First-principles data

Crystal & Space group & System & Method & Atomic volume [A^3/atom] & lab value \\
\hline
Al4SbAs3 & P3m1 & - & DFT (LDA) & 23.8 & - \\
orthorhombic In3 Sb1 & Pmm2 & - & DFT (PBE) & 27.7 & - \\
BN & P-6m2 & -0.5% uniaxial strain along [11-20] & GFN1-xTB (tight binding) & 9.2 & unstrained BN (F-43m): volume = 5.91 Å³/atom (diffraction) \\
zinc blende ZnS & F-43m & -1.5% biaxial strain in the (001) plane & PET-OMat-S (machine-learned potential) & 19.9 & unstrained ZnS (F-43m): volume = 19.84 Å³/atom (diffraction) \\